First-principles data

According to DFT-LDA, ilmenite NiTiO3 [R-3] (remark: the highest of several in any direction) has a zone-centre longitudinal optic mode frequency of 660 cm-1. In the lab, SbSI (phase not stated) shows a refractive index of 2.7 (least principal value). According to B3LYP, paraelectric antimony sulfide iodide (remark: it relaxed far from the starting structure; of the electrons alone, at long wavelengths) has a n of 2.34 and a Δn of 1.11. Experimentally, Ba2BiFeS5 (Pnma) has a band gap of 1.28 eV (orthorhombic Pnma, powder, UV-vis-NIR absorption). At the revPBE level, Ba$_2$BiFeS$_5$ [#62] shows a calculated minimum direct band gap of 0.88 eV. Measurements on FeTe (P63/mmc) find a volume of 17.67 Å³/atom (diffraction). At the optB86b-vdW level, PbO-type iron(II) telluride shows an atomic volume of 22.0 Å³/atom. In experiments on YNiGe3 (Cmmm), the Debye temperature is 236 K (from the heat capacity, on a single crystal). According to B3LYP, YNiGe$_3$ [#65] has a Debye temperature T$_D$ of 364 K. As measured, Zr (P63/mmc) has a longitudinal speed of sound of 4.65 km/s (hexagonal, 298 K), a transverse speed of sound of 2.25 km/s (polycrystal, 293 K) and a Debye temperature of 290 K (calorimetric, limit T to 0 K). At the r2SCAN+D3 level, alpha-zirconium [#194] shows a sound velocity, longitudinal of 4.82 km s⁻¹, a transverse sound velocity v$_t$ of 2.51 km s⁻¹ and a Debye temperature T$_D$ of 293 K. At the HSEsol level, hexagonal vanadium diboride shows an elastic stiffness c33 of 594 GPa, an elastic stiffness c44 of 262 GPa and an elastic stiffness c66 of 323 GPa. Experiment gives LaVO4 (P21/c) a highest zone-centre phonon of 881 cm⁻¹ (monazite, infrared). At the revTPSS level, m-lanthanum vanadate (remark: without LO-TO splitting) shows a highest phonon wavenumber at q = 0 (without LO–TO splitting) of 874 cm-1. Experiment gives Sb2Se3 (Pnma) a volume of 27.09 Å³/atom (diffraction). According to hybrid DFT (HSE06), orthorhombic Sb2Se3 [Pnma] has an atomic volume of 29.5 Å³/atom. In the lab, CdSiP2 (I-42d) shows a Debye temperature of 282 K (chalcopyrite). At the SCAN level, cadmium silicon phosphide chalcopyrite shows a sound velocity, longitudinal of 6.00 km s⁻¹, a transverse sound velocity v$_t$ of 3.32 km s⁻¹ and a Debye temperature T$_D$ of 395 K. In experiments on NdScO3 (Pnma), the band gap is 5.52 eV (film, ellipsometry). At the B3LYP level, neodymium scandate [#62] (with r2SCAN cell and atomic positions) (remark: 4f levels left out) shows a calculated minimum direct band gap of 6.42 eV. In experiments on FeGe (P213), the volume is 12.89 Å³/atom (diffraction). According to vdW-DF2, hexagonal FeGe [P6/mmm] has an atomic volume of 15.8 Å³/atom. In experiments on Cs2CdGe3Se8 (P212121), the band gap is 2.49 eV (orthorhombic). At the r2SCAN+rVV10 with independent particles and HSE06's gap, where absorption reaches 1 per μm level, Cs$_2$CdGe$_3$Se$_8$ [#19] (r2SCAN+rVV10 optimized structure) shows a calculated optical energy gap of 2.51 eV. Measurements on KV2O4(IO3)3 (Ima2) find a volume of 15.30 Å³/atom (293 K, diffraction). According to PBE+D3, KV$_2$O$_4$(IO$_3$)$_3$ [#46] has an atomic volume of 14.9 Å³/atom. At the RPBE level, MAX-phase Ti$_2$GeC shows an aggregate shear modulus of 101 GPa, an E$_{iso}$ of 247 GPa, a polycrystalline Poisson's ratio ν of 0.217, an elastic stiffness c11 of 272 GPa, an elastic stiffness c12 of 71.3 GPa and an elastic stiffness c13 of 87.6 GPa. At the hybrid DFT (HSE06) level, Ba$_9$SrTi$_{10}$O$_{30}$ [#75] shows an atomic volume of 12.8 Å³/atom.